Measurements on unstrained CoSi2 (Fm-3m) find a volume of 12.87 Å³/atom (diffraction). optB88-vdW predicts that fluorite-type cobalt disilicide (space group #225) (-2% uniaxial strain along [001]) has a mean atomic volume of 13 Å^3/atom.